Calculated properties

InBP2 (R3m) | PET-OMat-S (machine-learned potential) | elastic constant C44 49.75 GPa
hexagonal CdSe | MACE-MPA-0 (machine-learned potential) | elastic constant C44 11.23 GPa | ν_H 0.350 | polycrystalline P-wave velocity 3.288 km s⁻¹ | aggregate shear-wave velocity V_S 1.580 km s⁻¹ | Debye temperature from elastic constants 169.6 K; vs observed: C44 13.15 GPa (single crystal, 300 K), Poisson's ratio 0.37, longitudinal speed of sound 3.86 km/s (single crystal, 300 K, piezoelectrically active mode), transverse speed of sound 1.54 km/s (300 K), Debye temperature 181 K
Al4PAs3 (P3m1) | GFN1-xTB (tight binding) | elastic constant C44 24.07 GPa | ν_H 0.307 | Vickers hardness (empirical model) 4.542 GPa | polycrystalline P-wave velocity 5.553 km s⁻¹ | aggregate shear-wave velocity V_S 2.930 km s⁻¹ | Debye temperature from elastic constants 350.5 K
Ga2AsSb (P3m1) | SevenNet-l3i5 (machine-learned potential) | elastic constant C44 19.81 GPa | ν_H 0.285 | Vickers hardness (empirical model) 3.357 GPa | polycrystalline P-wave velocity 3.760 km s⁻¹ | aggregate shear-wave velocity V_S 2.061 km s⁻¹ | Debye temperature from elastic constants 229.0 K
B2 VMn | PBEsol | elastic constant C44 94.62 GPa | orientationally averaged unscreened plasma frequency 4.918 eV | bulk resistivity × MFP, directional mean 12.70 10⁻¹⁶ Ω m² | ν_H 0.292 | polycrystalline P-wave velocity 7.528 km s⁻¹ | aggregate shear-wave velocity V_S 4.083 km s⁻¹
HgZnSeTe (P3m1) | PBEsol | elastic constant C44 14.95 GPa | ν_H 0.345 | polycrystalline P-wave velocity 3.178 km s⁻¹ | aggregate shear-wave velocity V_S 1.547 km s⁻¹ | Debye temperature from elastic constants 169.7 K
Ru (Fm-3m) | PBEsol | elastic constant C44 275.9 GPa | ν_H 0.248 | polycrystalline P-wave velocity 7.043 km s⁻¹ | aggregate shear-wave velocity V_S 4.074 km s⁻¹ | Debye temperature from elastic constants 567.3 K; vs observed: Ru (P63/mmc): longitudinal speed of sound 6530 m/s, Debye temperature 600 K (0 K); Ru (hcp, P63/mmc): Poisson's ratio 0.25 (298 K, annealed), transverse speed of sound 3740 m/s
B2 ScCu (Pm-3m) | PBE | elastic constant C44 48.61 GPa | ν_H 0.303 | polycrystalline P-wave velocity 5.232 km s⁻¹ | aggregate shear-wave velocity V_S 2.781 km s⁻¹ | Debye temperature from elastic constants 357.8 K
face-centered cubic Pd | PBE | elastic constant C44 63.57 GPa; vs observed: C44 71.2 GPa (0 K, adiabatic)
Ba2RuSnO6 (P4/mmm) | SevenNet-0 (machine-learned potential) (remark: not the ground state) | elastic constant C44 72.03 GPa
VAl3O6 (R3) | PET-OMat-S (machine-learned potential) | elastic constant C44 105.5 GPa
Pb2GaVO6 (P4/mmm) | PET-MAD-S 1.6 (machine-learned potential) | elastic constant C44 106.9 GPa
Ga3P2As (P3m1), on the lattice of In3P2As | PET-OMAD-S (machine-learned potential) | elastic constant C44 30.31 GPa | ν_H 0.019 | polycrystalline P-wave velocity 4.240 km s⁻¹ | aggregate shear-wave velocity V_S 2.969 km s⁻¹ | Debye temperature from elastic constants 322.6 K
YSc2Al2N5 (R3m) | MACE-MPA-0+D3(BJ) (machine-learned potential) | elastic constant C44 135.8 GPa | ν_H 0.238 | polycrystalline P-wave velocity 9.074 km s⁻¹ | aggregate shear-wave velocity V_S 5.321 km s⁻¹ | Debye temperature from elastic constants 798.5 K
Re3P2S3 (P-62m) | PET-OMAD-S (machine-learned potential) | elastic constant C44 63.47 GPa
Sc2CaZrO6 (R3) | rigid-ion Morse (force field) | elastic constant C44 88.58 GPa | ν_H 0.303 | polycrystalline P-wave velocity 8.236 km s⁻¹ | aggregate shear-wave velocity V_S 4.379 km s⁻¹ | Debye temperature from elastic constants 625.6 K
Hg3S2Te (P3m1) | PBEsol | elastic constant C44 11.42 GPa | ν_H 0.378 | polycrystalline P-wave velocity 2.994 km s⁻¹ | aggregate shear-wave velocity V_S 1.327 km s⁻¹ | Debye temperature from elastic constants 146.1 K
LaScBi2O6 (R3) | SevenNet-0+D3(BJ) (machine-learned potential) (remark: doubtful: the cell is unstable against strain in DFT) | elastic constant C44 28.13 GPa | ν_H 0.381 | polycrystalline P-wave velocity 3.900 km s⁻¹ | aggregate shear-wave velocity V_S 1.710 km s⁻¹ | Debye temperature from elastic constants 231.0 K
In3Al2P5 (R3m) | GFN1-xTB (tight binding) | elastic constant C44 24.88 GPa | ν_H 0.318 | Vickers hardness (empirical model) 4.245 GPa | polycrystalline P-wave velocity 5.276 km s⁻¹ | aggregate shear-wave velocity V_S 2.726 km s⁻¹ | Debye temperature from elastic constants 313.7 K
Ba3ZrHf2O9 (P-3m1) | MACE-MPA-0 (machine-learned potential) | elastic constant C44 98.67 GPa
hexagonal GaN | PW91 | elastic constant C44 85.76 GPa | ν_H 0.272 | Vickers hardness (empirical model) 15.03 GPa | polycrystalline P-wave velocity 7.439 km s⁻¹ | aggregate shear-wave velocity V_S 4.164 km s⁻¹ | Debye temperature from elastic constants 600.9 K; vs observed: C44 101 GPa (wurtzite), Poisson's ratio 0.255 (isotropic average of measured elastic constants), nanoindentation hardness 15.5 GPa (wurtzite, 300 K), longitudinal speed of sound 7.799 km/s (single crystal, average of measured single-crystal elastic constants), transverse speed of sound 4.44 km/s (from the single-crystal elastic constants), Debye temperature 600 K (wurtzite)
NbP (I41md) | PBE (remark: doubtful) | elastic constant C44 92.01 GPa | ν_H 0.271 | polycrystalline P-wave velocity 7.087 km s⁻¹ | aggregate shear-wave velocity V_S 3.971 km s⁻¹ | Debye temperature from elastic constants 522.3 K; vs observed: C44 109 GPa (tetragonal non-centrosymmetric, single crystal, 77 K, ultrasound pulse-echo)
Ag2CoSn (P4/nmm) | PET-OMat-S (machine-learned potential) | elastic constant C44 23.23 GPa
B1 HfN | vdW-DF-cx | elastic constant C44 118.1 GPa | ν_H 0.262 | polycrystalline P-wave velocity 5.974 km s⁻¹ | aggregate shear-wave velocity V_S 3.394 km s⁻¹ | Debye temperature from elastic constants 496.8 K; vs observed: C44 150 GPa (295 K, neutron scattering), Poisson's ratio 0.25 (cubic), Debye temperature 421 K (calorimetric)